Simulation summary

AlFeLa₂O₆ (No. 123) by PBE → atomic volume 11.1 Å³/atom
cuprite-type Ag₂O by WC → atomic volume 17.7 Å³/atom [observed: volume = 17.50 Å³/atom (diffraction)]
AlB₂As₃ (No. 63) by rev-vdW-DF2 → atomic volume 20.3 Å³/atom
CuMgPCl (No. 160) by PBE+D3(BJ) → atomic volume 18.8 Å³/atom
ReTaS₂Te₂ (No. 187) by PBE+D3(BJ) → atomic volume 21.1 Å³/atom
Fe₄TaHf (No. 186), biaxial ε∥ = -1.5%, (0001) plane by PBE → atomic volume 13.3 Å³/atom
Nb₃TiHf₂N₆ (No. 156) by MACE-MPA-0 (machine-learned potential) → atomic volume 11.0 Å³/atom
MoV₃O₆ (No. 146) by PET-OMat-S (machine-learned potential) → atomic volume 11.2 Å³/atom
Nb₃WS₈ (No. 187), biaxial ε∥ = +2%, (0001) plane by GFN1-xTB (tight binding) → atomic volume 17.1 Å³/atom
ordered Sn₀.₅Ge₀.₅O (No. 99) by rev-vdW-DF2 → atomic volume 16.0 Å³/atom
calcite-type ScBO₃ by PBE → atomic volume 10.3 Å³/atom [observed: volume = 9.93 Å³/atom (diffraction)]
AlB₇N₈ (No. 44) by r2SCAN+D3(BJ) → atomic volume 9.7 Å³/atom
K2RbBiI6 (Fm-3m) by SevenNet-0 (machine-learned potential) → atomic volume 54.7 Å³/atom
InGa3P4 (P-4m2) by PBEsol → atomic volume 21.3 Å³/atom
GeBi2Sb2Te7 (P3m1), +3% biaxial strain in the (0001) plane by rev-vdW-DF2 → atomic volume 33.3 Å³/atom
niningerite (MgS) by PBEsol → atomic volume 17.4 Å³/atom [observed: volume = 17.61 Å³/atom (diffraction)]